With DFT-PBE, we obtain for a sheet of Ge2S3Se a lattice constant a of 3.491 Å, a lattice constant b of 6.036 Å and a height between the outermost atoms of 2.940 Å.
Calculations on Ti<sub>3</sub>NbC<sub>4</sub> [Pmmm] with DFT-PBEsol yield a lattice constant a of 3.070 Å, a lattice constant b of 4.335 Å and a lattice constant c of 6.132 Å.
Calculations on ReMo<sub>2</sub>WS<sub>8</sub> [Imm2] with PBE+D3(BJ) yield a lattice constant a of 3.140 Å, a lattice constant b of 24.12 Å and a lattice constant c of 5.450 Å.
With DFT-PBE, we obtain for RuAu4 [R-3m] (under +1.5% of biaxial strain in the (0001) plane ({111} on the underlying cubic axes)) a lattice constant a of 2.916 Å and a lattice constant c of 35.30 Å.
Calculations on a gallium dopant on a lithium site (Ga<sub>Li</sub>) in Pd<sub>7</sub>Li [Fm-3m] (substituted fraction x = 1/4) with DFT-r2SCAN yield a lattice constant a of 7.776 Å, a mean distance from the doped site to its 12 nearest neighbours of 2.737 Å and a change in volume per atom of 0.447 %.
Calculations on a boron dopant on a nitrogen site (B<sub>N</sub>) (site 2 of 2) in Hf<sub>4</sub>CN<sub>3</sub> [I4/mmm] (6.67% B doping) with DFT-r2SCAN yield a lattice constant a of 4.556 Å, a lattice constant c of 9.127 Å, a mean distance from the doped site to its 6 nearest neighbours of 2.283 Å and a change in volume per atom of 0.989 %.
Calculations on Sn<sub>2</sub>CdO<sub>3</sub> [C2/m] with DFT-PBE yield a lattice constant a of 10.05 Å, a lattice constant b of 5.586 Å, a lattice constant c of 8.724 Å, a density of 5.898 g/cm³, a mean distance to the nearest neighbour of 2.194 Å and a β of the conventional cell of 113.9 °.
Calculations on Ga<sub>4</sub>InP<sub>5</sub> [Imm2] with DFT-PBE yield a lattice constant a of 3.952 Å, a lattice constant b of 19.79 Å and a lattice constant c of 5.595 Å.
Calculations on a niobium dopant on a molybdenum site (Nb<sub>Mo</sub>) in MoSiC<sub>2</sub> [P3m1] (25% Nb doping) with DFT-r2SCAN yield a lattice constant a of 3.134 Å, a lattice constant c of 5.540 Å, a mean distance from the doped site to its 4 nearest neighbours of 2.111 Å and a change in volume per atom of 1.397 %.
With DFT-PBEsol, we obtain for CdSbS2Br [C2/m] a lattice constant a of 12.84 Å, a lattice constant b of 3.923 Å, a lattice constant c of 9.484 Å and a β of the conventional cell of 91.41 °. Experimentally, CdSbS2Br (C2/m) has a = 12.938 Å (293.15 K, X-ray diffraction, on the paper's own axes).
With DFT-r2SCAN, we obtain for L10 AgSbTe<sub>2</sub> a lattice constant a of 4.314 Å, a lattice constant c of 6.053 Å, a density of 7.146 g/cm³, a mean distance to the nearest neighbour of 3.027 Å and a mean distance from Te to its 6 nearest neighbours of 3.043 Å. Experimentally, AgSbTe2 (P4/mmm) has a = 4.29, c = 6.067 Å (293 K, diffraction). Experimentally, AgSbTe2 (Fm-3m) has a density of 7.12 g/cm³ (composition possibly Ag19Sb29Te52).
With DFT-r2SCAN, we obtain for a manganese dopant on an iron site (Mn<sub>Fe</sub>) in ε-FeSi (6.25% Mn doping) (remark: doubtful: the cells may be in different spin or electronic states, so their differences needn't come from the stated change) a lattice constant a of 4.446 Å, a mean distance from the doped site to its 13 nearest neighbours of 2.562 Å and a change in volume per atom of 2.827 %.
With PBE+D3(BJ), we obtain for a chlorine dopant on a selenium site (Cl<sub>Se</sub>) (6-fold site) in α-Bi<sub>2</sub>Se<sub>3</sub> (16.7% Cl doping) a lattice constant a of 4.225 Å, a lattice constant c of 27.87 Å, a mean distance from the doped site to its 6 nearest neighbours of 3.161 Å and a change in volume per atom of 1.865 %.
With DFT-PBEsol, we obtain for a gallium dopant on a tantalum site (Ga<sub>Ta</sub>) in Ta<sub>3</sub>SiC<sub>4</sub> [P-43m] (16.7% Ga doping) a lattice constant a of 4.690 Å, a mean distance from the doped site to its 4 nearest neighbours of 2.062 Å and a change in volume per atom of -0.939 %.
Calculations on ilmenite-type TiCdO<sub>3</sub> with DFT-r2SCAN yield a lattice constant a of 5.260 Å, a lattice constant c of 14.92 Å, a density of 5.805 g/cm³, a mean distance to the nearest neighbour of 1.958 Å and a shortest distance between two atoms of 1.890 Å. In the lab, it shows a = 5.248, c = 14.906 Å (ilmenite, low-temperature form) and a density of 5.8 g/cm³ (ilmenite).
Calculations on AlN [Cmc2<sub>1</sub>] (ε<sub>biaxial</sub> = +3%, strain plane (10-10)) with DFT-PBEsol yield a lattice constant a of 3.207 Å, a lattice constant b of 5.295 Å and a lattice constant c of 5.133 Å.
With DFT-PBEsol, we obtain for a scandium dopant on a niobium site (Sc<sub>Nb</sub>) (site 1 of 2) in W<sub>3</sub>Nb<sub>3</sub>C<sub>5</sub> [Cm] (11.1% Sc doping) a lattice constant a of 5.363 Å, a lattice constant b of 9.351 Å, a lattice constant c of 5.334 Å, a mean distance from the doped site to its 5 nearest neighbours of 2.198 Å and a change in volume per atom of 0.114 %.
Calculations on zinc-blende InSb [F-43m] with DFT-PBE yield a lattice constant a of 6.637 Å, a density of 5.375 g/cm³, a mean distance to the nearest neighbour of 2.874 Å and a shortest distance between two atoms of 2.874 Å. Experiment gives it a = 6.47 Å (zinc blende, principal phase of zone-levelled In-Sb-Te ingot, X-ray diffraction) and a density of 5780 kg/m³ (zincblende, 298 K).
With DFT-r2SCAN, we obtain for InAl<sub>2</sub>ScO<sub>6</sub> [R3] a lattice constant a of 5.110 Å and a lattice constant c of 13.24 Å.
Calculations on BiSb<sub>3</sub>S<sub>3</sub>Te<sub>3</sub> [Cm] with PBE+D3(BJ) yield a lattice constant a of 19.22 Å, a lattice constant b of 4.110 Å, a lattice constant c of 7.084 Å, a density of 6.306 g/cm³, a mean distance to the nearest neighbour of 2.853 Å and a β of the conventional cell of 97.47 °.
Calculations on a silver dopant on a gold site (Ag<sub>Au</sub>) in A15 AuTi<sub>3</sub> (substituted fraction x = 1/8) with DFT-r2SCAN yield a lattice constant a of 5.093 Å, a mean distance from the doped site to its 12 nearest neighbours of 2.861 Å and a change in volume per atom of 0.237 %.
Calculations on BiYbSb [Amm2] with DFT-PBE yield a lattice constant a of 4.531 Å, a lattice constant b of 4.573 Å and a lattice constant c of 16.72 Å.
Calculations on a silicon dopant on a gallium site (Si<sub>Ga</sub>) in GaInCu<sub>2</sub>O<sub>4</sub> [P-3m1] (substituted fraction x = 1/4) with DFT-PBE yield a lattice constant a of 3.180 Å, a lattice constant c of 11.70 Å, a mean distance from the doped site to its 6 nearest neighbours of 1.885 Å and a change in volume per atom of -0.380 %.
With DFT-PBE, we obtain for a niobium dopant on a titanium site (Nb<sub>Ti</sub>) in TiZrHf<sub>2</sub>N<sub>4</sub> [P2/m] (substituted fraction x = 1/4) a lattice constant a of 5.511 Å, a lattice constant b of 3.185 Å, a lattice constant c of 5.520 Å, a mean distance from the doped site to its 6 nearest neighbours of 2.295 Å and a change in volume per atom of 0.496 %.
Calculations on a germanium dopant on a boron site (Ge<sub>B</sub>) in Al<sub>3</sub>BN<sub>4</sub> [Cmc2<sub>1</sub>] (substituted fraction x = 1/8) with DFT-PBE yield a lattice constant a of 6.065 Å, a lattice constant b of 10.49 Å, a lattice constant c of 4.802 Å, a mean distance from the doped site to its 4 nearest neighbours of 1.894 Å and a change in volume per atom of 2.126 %.
Calculations on tetragonal SrHfO3 [I4/mcm] with DFT-PBE yield a lattice constant a of 5.789 Å, a lattice constant c of 8.348 Å, a density of 7.459 g/cm³, a mean distance to the nearest neighbour of 2.199 Å and a shortest distance between two atoms of 2.087 Å. Measurements on SrHfO3 (perovskite) find a density of 7.74 g/cm³ (from unit-cell volume).
Calculations on a phosphorus dopant on a selenium site (P<sub>Se</sub>) in Bi<sub>2</sub>O<sub>2</sub>Se [I4/mmm] (substituted fraction x = 1/5) with DFT-PBE yield a lattice constant a of 3.912 Å, a lattice constant c of 12.48 Å, a mean distance from the doped site to its 20 nearest neighbours of 3.568 Å and a change in volume per atom of -0.163 %.
Calculations on Al<sub>4</sub>Se<sub>3</sub>S [P3m1] with PBE+D3(BJ) yield a lattice constant a of 3.689 Å and a lattice constant c of 16.21 Å.
Calculations on SnSiO4 [P21] with DFT-PBEsol yield a lattice constant a of 7.505 Å, a lattice constant b of 7.481 Å, a lattice constant c of 7.509 Å and a β of the conventional cell of 90.07 °.
Calculations on Ti<sub>2</sub>ZrHf<sub>3</sub>N<sub>6</sub> [P-1] with DFT-r2SCAN yield a lattice constant a of 3.152 Å, a lattice constant b of 5.446 Å and a lattice constant c of 8.325 Å.
Calculations on SiC [I-4m2] (ε<sub>biaxial</sub> = +1%, strain plane (001)) with DFT-PBE yield a lattice constant a of 3.133 Å and a lattice constant c of 4.343 Å.
With DFT-PBE, we obtain for GaLiSe<sub>2</sub> [R3m] a lattice constant a of 4.055 Å and a lattice constant c of 20.38 Å.